Benchmark for TmNi2P2 (I4/mmm)

### Lattice constant c
| source | value | notes |
|---|---|---|
| DFT (PBEsol) | 9.292 Å | calculated |
| expt. | 9.31 Å | - |

### Lattice constant a
| source | value | notes |
|---|---|---|
| DFT (PBEsol) | 3.805 Å | calculated |
| expt. | 3.823 Å | - |